Simulation summary

1. ZnSnTe3 (space group R3m), (11-20) surface, 8.4 Å film: GGA-PBE (remark: doubtful: it includes the strain energy of another functional's geometry) surface energy -0.01 J/m²
2. WNbTeS3, two-dimensional structure: GGA-PBEsol E_form -0.83 eV atom⁻¹
3. rhombohedral In2PAs (space group No. 160): PBEsol+D3(BJ) theoretical band-gap energy 0.00 eV
4. orthorhombic PtMo (001) surface (space group No. 51), t_film = 19.7 Å: PBE+rVV10L (remark: doubtful: it includes the strain energy of another functional's geometry) surface energy 2.56 J/m²
5. hexagonal lutetium (Lu) (space group No. 194), (11-20) face, t_film = 7.0 Å: GGA-PBE workfunction 3.02 eV; vs experimental value: Lu (hcp, P63/mmc): work function = 3.3 eV
6. rhombohedral FeLa2ScO6 (space group No. 148): GGA-PBEsol (remark: not the ground state) mean bond length at the La site for 6-fold coordination 2.566 angstrom
7. Ta2O5 (space group Pmmn), (010) surface, 19.5 Å film: HSE06@PBE E_vac − E_VBM 6.81 eV
8. alpha-germanium(IV) nitride, neutral vacancy on the N sublattice (V(N)) (site 2 of 4), Ge-rich limit, 28-atom supercell: PET-OMat-S (machine-learned potential) formation energy 2.19 eV
9. hexagonal tungsten disulphide (WS2) (space group No. 194), two-dimensional structure, 1 ML: LDA conduction band minimum below the vacuum level 3.95 eV; vs experimental value: WS2 (R3m): electron affinity = 3.62 eV (film, 1 layer, inverse photoemission with UPS)
10. monoclinic MoW2S5Se (space group No. 8), two-dimensional structure, 2 monolayers: PBE+D3(BJ) (remark: doubtful) conduction band minimum below the vacuum level 4.21 eV
11. monoclinic Nb2TaC3 (space group No. 10), neutral vacancy on the Ta sublattice (V(Ta)), 24 atoms/cell: GGA-PBEsol near-Fermi-level density of states (DOS, window half-width ≈ 0.4 eV) 0.315 states/eV per atom
12. tetragonal SnHfSr2O6 (100) surface (space group No. 87), t_film = 11.4 Å: GGA-PBEsol E_vac − E_VBM 6.11 eV
13. HfO2 (space group P42/nmc), (100) surface, 5.4 Å film: HSE06@PBE conduction band minimum below the vacuum level 1.75 eV; vs experimental value: HfO2 (phase not stated): electron affinity = 2.7 eV
14. Ti3Co3Si2Ge (space group P-6): LDA (VWN) magnetization M 0.00 μB per atom
15. orthorhombic LAH (LiAlH4) (space group No. 35), neutral vacancy on the H sublattice (V(H)) (site 1 of 2), 48-atom supercell at +0.75% (110) epitaxial strain: GGA-PBEsol total spin moment ms of the cell 1 μ_B, highest spin moment of any atom 0.118 μ_B
16. trigonal GaBP2 (11-20) surface (space group No. 156), t_film = 3.5 Å: PBE+D4 conduction band minimum below the vacuum level 4.38 eV
17. orthorhombic GaAlSc (space group No. 74): GGA-PBE (remark: doubtful: it includes the strain energy of another functional's geometry) alloy formation enthalpy from the Fd-3m parent compounds ScAl2 and ScGa2 -20.90 meV atom⁻¹
18. monoclinic MoWSe3Te (space group No. 12), two-dimensional structure, 2 monolayers: vdW-DF2 conduction band minimum below the vacuum level 3.76 eV
19. CdNiTiTe4 (space group R3m), sheet, 2 layers: LDA near-Fermi-level density of states (DOS, window half-width ≈ 0.2 eV) 0.746 states/eV per atom
20. monoclinic SnSi11 (space group No. 8), neutral vacancy on the Si sublattice (V(Si)) (site 11 of 11), 36 atoms/cell: r²SCAN average outward displacement of the defect's nearest neighbors -0.521 angstrom, maximum displacement of a host atom from its unrelaxed position 2.093 angstrom
21. PtMn (space group P4/mmm), (101) surface, 8.9 Å film: r²SCAN (remark: not the ground state) surface energy 1.51 J/m²
22. cubic aluminum nitride (AlN) (space group No. 225): HSE theoretical band-gap energy 5.93 eV; vs experimental value: AlN (P63mc): band gap = 6.3 eV (direct)
23. hexagonal-diamond germanium (0001) surface (space group No. 194), H-capped slab of thickness 6.7 Å: GGA-PBE conduction band minimum below the vacuum level 4.15 eV
24. Ti2TaNbNi4Al8 (space group Fmm2): SevenNet-l3i5 (machine-learned potential) average volume per atom 14.3 Å^3/atom
25. hexagonal gadolinium(III) chloride: revPBE magnetization M 1.75 μB per atom; vs experimental value: saturation moment per atom = 1.75 μB
26. matlockite-type BaFI (100) surface, t_film = 9.2 Å: PBE+D3(BJ) (remark: doubtful: it includes the strain energy of another functional's geometry) surface energy 0.46 J/m²
27. cubic Hf2SrBaO6 (space group No. 225): MACE-MPA-0 (machine-learned potential) E_form -3.52 eV atom⁻¹
28. hexagonal AlScCO (space group No. 186), neutral H at an interstitial site (H(i)), 32-atom host supercell, chemical potentials taken from the elemental phases: RPBE (remark: doubtful: it includes the strain energy of another functional's geometry) formation energy 1.24 eV
29. orthorhombic La3Li3Si4 (space group No. 38): r2SCAN+D3(BJ) (remark: doubtful: it includes the strain energy of another functional's geometry) E_form -0.27 eV atom⁻¹
30. 4H-zinc(II) sulfide (space group No. 186): LDA a 3.740 angstrom, lattice parameter c 12.26 angstrom; vs experimental value: a = 3.82, c = 12.48 Å (4H)
31. orthorhombic MoWTe4 (space group No. 31), two-dimensional structure, 1 ML: GGA-PBE workfunction 4.43 eV
32. hexagonal BaNaP (10-10) surface (space group No. 189), t_film = 6.8 Å: HSE06@PBE conduction band minimum below the vacuum level 1.90 eV